Compound	Space group	System	Functional	Remark	Result	expt.
MgHf3N4	I4/mmm	-	r2SCAN	-	net magnetic moment μ 0.00 μB/atom	-
TcCo5Al4	P4/mmm	(105) surface	the study of adsorption in BEEF-vdW (on RPBE's structures)	-	BEEF-vdW error estimate for E_ads(O) 0.23 eV	-
Ga5La3O12	No. 230	point defect Al_i	a hydrogen-like model (on r2SCAN's band mass)	a hydrogen-like estimate	donor ionization energy ΔE_D from the conduction band edge 0.03 eV	-
B2Mo2Rh	No. 58	(120) face	r2SCAN	-	work function Φ 4.25 eV	-
BLaNi3	No. 74	-	r2SCAN+rVV10	-	bulk modulus B 132 GPa	-
O4Sr2Ta	No. 139	-	r2SCAN+rVV10, harmonic	-	lowest zone-center optical phonon frequency from r2SCAN (imaginary modes shown as negative) 98 cm⁻¹; highest zone-centre mode frequency from r²SCAN, neglecting LO–TO splitting 660 cm⁻¹; lowest r2SCAN phonon frequency at zone-boundary points q = G/2 (negative if imaginary) 40 cm⁻¹; wavenumber of the largest imaginary mode at the r²SCAN level (written as negative, 0 if absent) 0 cm⁻¹; maximum phonon frequency (r2SCAN) 750 cm⁻¹; mode-averaged phonon frequency ω_avg from the r2SCAN meta-GGA 275 cm⁻¹	-
InRhTh	No. 189	-	r2SCAN	-	atomic volume 22.6 Å³ per atom	-
La4SnTe3	I4/mmm	(105) surface	r2SCAN+rVV10	-	surface energy γ 0.84 J/m2	-
AlCa7Mo8O32	No. 1	-	r2SCANh	the magnetic order is undecided	site magnetic moment (max.) 0.40 Bohr magnetons; J_s 0.02 T	-
spinel Al2S4Zn	-	-	the study of doping limits (r2SCAN, against HSE06's band edges)	-	p-type doping limit relative to the valence band maximum 1.08 eV; E_CBM − E_pin for n-type doping 0.35 eV; larger of the n-type and p-type doping limits 1.08 eV	-
Cs6PdSn2	No. 166	(0001) face	r2SCAN	-	work function Φ 1.61 eV	-
ordered Sc0.5Ga0.5N	No. 26	(110) face	r2SCAN	-	electron affinity χ from a semilocal functional 1.89 eV; ionisation energy I at the semilocal level 4.78 eV	-
I2K4O	No. 139	-	HSE06	-	calculated E_gap 2.49 eV	-
Pt2Y3Zn3	No. 63	neutral point defect V_Zn, at the Zn-rich extreme	r2SCAN	-	formation energy 1.26 eV	-
GeO5Y2	No. 15	(100) face	band alignment (HSE06, as a correction to r2SCAN)	about 0.7 eV more on a face of like energy	HSE06 VBO for holes coming from InP 1.53 eV; HSE06 limiting barrier height from InP at the most stable surface 1.53 eV	-
B3Ba5CNO9	No. 20	-	r2SCAN	-	density 4.77 g/cm^3; formation energy with respect to competing phases 20 meV/atom; cohesive energy E_c 6.22 eV atom⁻¹	-
Ba4O10Ru3	No. 64	-	r2SCAN	-	site magnetic moment (max.) 1.08 Bohr magnetons; J_s 0.00 T; FM stabilisation energy against the most favourable competing order -25 meV per magnetic atom	ordered moment 1 μB (for Ru, neutron powder diffraction)
Fe6ScSn6	No. 191	-	r2SCAN	-	bulk modulus B 107 GPa	-
CaCdO2	Pnma	-	r2SCAN	-	modulus of elasticity in shear 50 GPa; Young's modulus E 134 GPa	-
GeO6SrTe	No. 149	-	r2SCAN	-	density 5.25 g/cm^3; formation energy with respect to competing phases -62 meV/atom; cohesive energy E_c 4.74 eV atom⁻¹	-
Ca3Ge7Ni2	No. 65	-	r2SCAN	-	calculated E_gap 0.00 eV	-
O4ScTiV	No. 95	-	r2SCAN+U	-	site magnetic moment (max.) 2.12 Bohr magnetons; J_s 0.00 T; FM stabilisation energy against the most favourable competing order -48.4 meV per magnetic atom	-
PdIrO4	P2/m	(10-1) surface	r2SCAN	-	surface energy γ 0.95 J/m2	-
Bi2Fe	No. 140	-	r2SCAN	-	bulk modulus B 67 GPa	-